CaLa3Bi2 (Immm) | r2SCAN meta-GGA | average volume per atom 34.4 Å³ per atom
As2Mn3O2Sr2 (I4/mmm) | r²SCAN+rVV10 | largest local moment 3.84 μ_B | magnetisation μ0M 0.00 T | absolute spin polarisation at the Fermi level 0.0 % | energy by which FM order is favored over the best competing order -309 meV per magnetic atom [measured: ordered moment = 3.4 μB (for Mn in the Mn₂As₂ layers, at 4 K, by neutron diffraction)]
lutetium arsenate (I41/a) | r2SCAN meta-GGA | E_f -2.57 eV/atom
I5Sr2Tl (I4cm) | DFT (PBE) | average volume per atom 41.5 Å³ per atom
Ba2O9V3 (P21) | r²SCAN+U | crystal density 4.54 g/cm³ | decomposition energy ΔEd (compound minus competing phases) -2 meV per atom
Gd3NO3 (Cmcm) | r2SCAN meta-GGA | net magnetization 1.00 Bohr magnetons per atom
Hf2Os3W (P63/mmc) | DFT (PBE) | shear modulus of elasticity 79 GPa | E-modulus 215 GPa
Ba2PBr (Fd-3m) | DD-RSH-CAM with spin-orbit coupling | calculated difference between the lowest direct and fundamental band gaps (E_dir − Eg) in DD-RSH-CAM 0.00 eV
B4BeN2O4 (C222) | r2SCAN meta-GGA | crystal density 3.36 g/cm³ | energy of cohesion 6.59 eV/atom
KCrV2O7 (P2/c) | r²SCAN+U | E_f -2.39 eV/atom
Fe2LiO4Zn (I-4m2) | r2SCAN meta-GGA | crystal density 5.56 g/cm³ | energy of cohesion 4.62 eV/atom
MgO3V (R3c) | r2SCAN meta-GGA | crystal density 4.17 g/cm³ | energy of cohesion 5.74 eV/atom | Fermi-level density of states 0.239 per eV per atom